DFT results

| Compound | Space group | System | expt. | Functional | Remark | Calculated smallest direct gap [eV] |
|---|---|---|---|---|---|---|
| La3YO6 | R-3, #148 | - | - | vdW-DF-cx | - | 3.870 |
| BaSrZr2O6 | P4/mmm, #123 | -4.5% biaxial strain in the (001) plane, other dimensions held | - | LDA | - | 3.254 |
| CdHgZnS3 | P3m1, #156 | -1.2% biaxial strain in the (0001) plane | - | GW (G0W0@PBE) | - | 1.034 |
| zinc-blende SiGe | F-43m | -2.25% biaxial strain in the (001) plane, other dimensions held | - | HSE | - | 2.979 |
| ScSbSeTe2 | P21/m, #11 | - | - | PBE+D3(BJ) | - | 0.712 |
| CaBaHf2O6 | Amm2, #38 | on the lattice of CaPbHf2O6 | - | HSE06@PBE | - | 5.610 |
| ScInO3 | R32, #155 | -1.5% biaxial strain in the (0001) plane | - | GGA-PBEsol | - | 3.243 |
| NiAs-type BaO | - | - | BaO (NaCl type, Fm-3m): smallest direct gap 3.98 eV (single crystal, 2 K, direct gap at X point) | PBE+SOC | - | 2.481 |
| ordered Hf0.5Ti0.5O2 | Pc, #7 | +1% uniaxial strain along [100] | - | optB88-vdW | - | 2.950 |
| TlGaTe2 | - | ultrathin sheet | - | HSE06@PBE | - | 1.311 |
| ordered KCl0.2Br0.8 | I4/mmm, #139 | - | - | GGA-PBE | - | 4.364 |
| CdSeO4 | Cmcm, #63 | - | - | PBE0@PBE | - | 4.526 |
| cubic SrTiO3 | - | - | smallest direct gap 3.75 eV (perovskite, ellipsometry) | GGA-PBEsol | - | 2.151 |
| ZrCl4 | P2/c, #13 | +0.75% shear strain between [010] and [001] | - | PBE+D3(BJ) | - | 3.607 |
| NaAg2PS4 | I-42m, #121 | -1.2% uniaxial strain along [001] | - | HSE06@PBE | - | 3.236 |
| Ca4NSbBr2 | I-4m2, #119 | at 3 GPa | - | optB86b-vdW | - | 1.359 |
| CdS | R3m | - | CdS (hexagonal, P63mc): band gap 2.53 eV | RPBE+U | - | 1.232 |
| WMoSSe3 | P3m1 | -0.75% biaxial strain in the (0001) plane | - | GW (G0W0@PBE) | - | 1.937 |
| NaLaSn2O6 | Fm-3m, #225 | at 10 GPa | - | GGA-PBE | - | 2.069 |
| SrAlSiH | P3m1 | - | - | HSE06@PBE | - | 1.711 |
| Bi3Sb3Te4Se2 | P3m1, #156 | - | - | HSE | doubtful: the step to a band edge, which was taken from another method's bands, may not hold here | 0.445 |
| InGa3Al2N6 | Cm, #8 | - | - | GGA-PBE | - | 1.679 |
| BaS2 | C2/c | +3% biaxial strain in the (001) plane, other dimensions held | - | GGA-PBEsol | - | 1.636 |
| ordered ZnS0.75Se0.25 | P3m1, #156 | - | - | LDA | - | 1.564 |
| Ge2SbScTe5 | P3m1 | - | - | GGA-PBE | - | 0.414 |
| Li2BeSiO4 | Pc, #7 | - | - | HSE06@PBE | - | 8.243 |
| α-LiIO3 | - | - | - | PBE+D2 | - | 3.776 |
| ZrTiO4 | P-4m2 | - | ZrTiO4 (alloy, Pbcn): band gap 3.65 eV (diffuse reflectance at room temperature) | LDA | - | 2.355 |
| ordered In0.25Ga0.75Te | P3m1, #156 | - | - | PBE+D3(BJ) | - | 0.234 |
| 2H ε-GaSe | - | - | smallest direct gap 2.03 eV (ε, single crystal, optical absorption) | GLLB-SC | - | 1.496 |
| Pb3Zn3SSe5 | P3m1, #156 | - | - | HSE | - | 1.241 |
| ordered Sn0.5Si0.5O2 | Cmmm, #65 | +2.25% shear strain between [100] and [010] | - | GGA-PBEsol | - | 2.084 |